DFT results

Within DFT (LDA), YTh5 in #164 is found to have a bulk modulus of 61 GPa.
Within DFT-r2SCAN, Mo4ZnSnB4 in #21 is found to have a density of 7.85 g/cm³, an energy above competing phases of 118 meV/atom, a cohesive energy of 5.50 eV/atom and a states at Fermi level of 0.38 per eV per atom.
Within DFT-r2SCAN, K6Ir2O9 in Cm is found to have a density of 4.21 g/cm³, an energy above competing phases of 20 meV/atom and a cohesive energy of 3.98 eV/atom.
Within r²SCAN+rVV10, BeZrTe in #164 is found to have a density of 6.01 g/cm³, an energy above competing phases of 241 meV/atom, a cohesive energy of 4.65 eV/atom and a states at Fermi level of 0.71 per eV per atom.
CsZr14S12 in #65 (compare: mixture) was studied in PBEsol against the same mixture relaxed again, where its energy in PBEsol above the mixture of its competing phases equals 78 meV per atom.
Nb14S5 in #62 was studied in DFT-r2SCAN, where its net moment equals 0.00 μB/atom.
Within DFT-HSE06, SrZn2N2 in #194 is found to have a calculated band gap of 1.43 eV. Experiment gives SrZn2N2 (P-3m1) a band gap of 1.6 eV (powder).
Within DFT-r2SCAN, MnNi2Ag3 in Fd-3m is found to have a net moment of 0.73 μB/atom.
MgSi2B12 in Pnma was studied in derived from HSE06, and from the study of doping limits (r²SCAN, against HSE06's band edges), where its span between the two doping limits equals 2.01 eV.
The (100) surface of (CO2)(TeF6) in #10 was studied in r²SCAN+rVV10, where its surface energy equals 0.12 J/m2.
Within r²SCAN+rVV10, AgAu2TaTe4 in P-42m is found to have a shear modulus of 15 GPa and a Young's modulus of 38 GPa.
GeNb6O16 in #2 was studied in DFT-r2SCAN, where its volume equals 12.3 Å³/atom.